First-principles data

Within PBEsol, MgAu3 in Pm-3m is found to have a volume per atom of 17 A^3/atom. When MgAu3 (Cmcm) is measured, the volume is 16.92 Å³/atom (diffraction).
Within PBE+D3(BJ), VPtS4 in P2/m is found to have an average DOS within approximately ±0.2 eV of the Fermi level of 0.418 states/eV per atom, a spin polarization near the Fermi level of 75.07 % and a maximum site-projected spin moment of 1.138 μ_B.
Within r2SCAN+rVV10, BN in Fmm2 ([100] axis strained uniaxially by -2.4%) is found to have a reciprocal of the direction-averaged inverse hole effective mass of 0.914 mₑ, a strain energy of 14.75 meV per atom and a uniaxial stress (+ tensile, − compressive) of -22.26 GPa.
Within MACE-MPA-0 (machine-learned potential), Sr2TiPbO6 in P4/mmm is found to have an incompressibility of 131 GPa.